Simulation summary

Ir$_4$Zr$_3$HfSb$_4$ (space group P$\bar{4}$2m) by LAK → mean density of states in a window of roughly ±0.4 eV centred on E$_F$ 0.192 states/eV per atom
TiPt4Se8Te2 (space group P3m1) by r²SCAN+D3(BJ) → mean density of states in a window of roughly ±0.4 eV centred on E$_F$ 0.299 states/eV per atom, spin polarisation in the vicinity of the Fermi level 10.12 %, maximum spin magnetic moment on a single atom 0.127 μB
Sn$_3$AgAu$_4$Sr$_2$ (space group P$\bar{4}$m2), neutral gold-on-tin antisite defect (AuSn) (4-fold site), simulation box of 30 atoms by HSE06 → mean density of states in a window of roughly ±0.4 eV centred on E$_F$ 0.330 states/eV per atom
SnCu$_2$LaSb (space group Cmme), zinc substitutional on copper (ZnCu) (5-fold site), site fraction 1/12 by PBEsol → mean density of states in a window of roughly ±0.4 eV centred on E$_F$ 0.271 states/eV per atom
CoZrSi (space group P4/nmm) by PBEsol → mean density of states in a window of roughly ±0.4 eV centred on E$_F$ 0.744 states/eV per atom
InPd$_6$W (space group P4/mmm) by PBEsol → mean density of states in a window of roughly ±0.4 eV centred on E$_F$ 0.643 states/eV per atom
Zr8NO3 (space group C2/m), neutral C interstitial, 36-atom cell by HSE06 → mean density of states in a window of roughly ±0.4 eV centred on E$_F$ 0.286 states/eV per atom
CoSrSi (space group P4/nmm), neutral silicon-on-cobalt antisite defect (SiCo), simulation box of 24 atoms by LDA → mean density of states in a window of roughly ±0.4 eV centred on E$_F$ 0.682 states/eV per atom
Ti$_4$La$_3$O$_{12}$ (space group Amm2), neutral lanthanum vacancy (VLa) (site 3 of 3), simulation box of 38 atoms by OFR2 → mean density of states in a window of roughly ±0.4 eV centred on E$_F$ 0.438 states/eV per atom
Al$_6$Ni$_4$PtIr (space group P1), mercury substitutional on aluminum (HgAl) (site 4 of 6), site fraction 1/18 by PBEsol → mean density of states in a window of roughly ±0.4 eV centred on E$_F$ 0.388 states/eV per atom
BaIr2PdGa4 (space group R-3m), neutral Ga vacancy (13-fold site), 32-atom cell by r²SCAN → mean density of states in a window of roughly ±0.4 eV centred on E$_F$ 0.431 states/eV per atom
CoRuTaMg (space group F$\bar{4}$3m), rhodium substitutional on cobalt (RhCo), site fraction 1/8 by HISS → mean density of states in a window of roughly ±0.4 eV centred on E$_F$ 0.063 states/eV per atom
Sc$_5$As$_2$Se$_2$ (space group Cmce) by rev-vdW-DF2 → mean density of states in a window of roughly ±0.4 eV centred on E$_F$ 0.785 states/eV per atom
Nb$_9$Ta$_2$ (space group C2/m), neutral niobium vacancy (VNb) (site 3 of 5), simulation box of 33 atoms by PBEsol → mean density of states in a window of roughly ±0.4 eV centred on E$_F$ 1.321 states/eV per atom
Hf$_3$SSe$_3$Te$_2$ (space group P3m1), antimony substitutional on sulfur (SbS), site fraction 1/4 by vdW-DF-cx → mean density of states in a window of roughly ±0.4 eV centred on E$_F$ 0.240 states/eV per atom
In$_2$Ni$_3$Co$_3$ (space group Amm2) by PBEsol → mean density of states in a window of roughly ±0.4 eV centred on E$_F$ 1.269 states/eV per atom, spin polarisation in the vicinity of the Fermi level -59.30 %, maximum spin magnetic moment on a single atom 1.401 μB
GaY$_3$O (space group Cmcm) by PBEsol → mean density of states in a window of roughly ±0.4 eV centred on E$_F$ 0.738 states/eV per atom
NbCo2Ga (space group Fm-3m), Cd substituting for Ga, 1 in 8 by r²SCAN → mean density of states in a window of roughly ±0.4 eV centred on E$_F$ 0.334 states/eV per atom, spin polarisation in the vicinity of the Fermi level 57.71 %, M$_{tot}$ per cell 15 μB, maximum spin magnetic moment on a single atom 1.131 μB
AlB2-type CrB$_2$ by LDA → mean density of states in a window of roughly ±0.4 eV centred on E$_F$ 0.871 states/eV per atom, maximum spin magnetic moment on a single atom 0.000 μB [observed: ordered moment = 0.5 μB (hexagonal C32 (AlB2-type), single crystal, for Cr, neutron scattering)]
δ-MoN (space group P6$_3$mc), germanium substitutional on molybdenum (GeMo) (site 1 of 2), site fraction 1/16 by r²SCAN → mean density of states in a window of roughly ±0.4 eV centred on E$_F$ 0.434 states/eV per atom
Ag$_3$Au$_3$Mg$_2$ (space group Immm), nickel substitutional on gold (NiAu) (14-fold site), site fraction 1/12 by HSE06 → mean density of states in a window of roughly ±0.4 eV centred on E$_F$ 0.248 states/eV per atom
GaLa$_4$Sb (space group C2/c), neutral gallium vacancy (VGa), simulation box of 24 atoms by r²SCAN → mean density of states in a window of roughly ±0.4 eV centred on E$_F$ 1.097 states/eV per atom
NiRh$_3$Mg$_4$ (space group R$\bar{3}$m), calcium substitutional on magnesium (CaMg) (next to 3 Ni and 5 Rh), site fraction 1/16 by HSE06 → mean density of states in a window of roughly ±0.4 eV centred on E$_F$ 0.364 states/eV per atom
Ni6InSb (space group P-6m2) by rMS-RPBEl → mean density of states in a window of roughly ±0.4 eV centred on E$_F$ 0.911 states/eV per atom